formula  symmetry  theory  E_form [eV per atom]  measured
Y₅AgAu₄  #123  r2SCAN  -0.80  -
ScZnAlGe₂  #156  r2SCAN  -0.41  -
SeS (selenium monosulfide)  #1  r²SCAN+rVV10  0.04  -
Nb₄Ga₂CN  #164  r2SCAN  -0.69  -
CaPd₂Au₁₀  #69  r2SCAN  -0.23  -
Nb₂PdAu  #65  r2SCAN  -0.23  -
NbFeOsAl  F-43m  r2SCAN  -0.38  -
CaTiN2  P4/nmm  r2SCAN  -1.64  -
CuMnTe4  P21/c  r²SCAN+rVV10  -0.21  -
Ca2MgSi2O7  P21/c  r2SCAN  -3.22  Ca2MgSi2O7 (P-421m): formation enthalpy -3866 kJ/mol (molten-borate solution calorimetry)
Mn₅GeBr₁₂  #12  r²SCAN+U+rVV10  -1.14  -
La₆BiS₄  #63  r²SCAN+rVV10  -2.00  -
K₂CdPu₃O₁₂  #13  r2SCAN  -2.30  -
Na₂SrMnI₆  #146  r²SCAN+U+rVV10  -1.38  -
YbAlO3  Pnma  r2SCAN  -3.40  -
CsVMoO₆  #143  r2SCAN  -2.32  -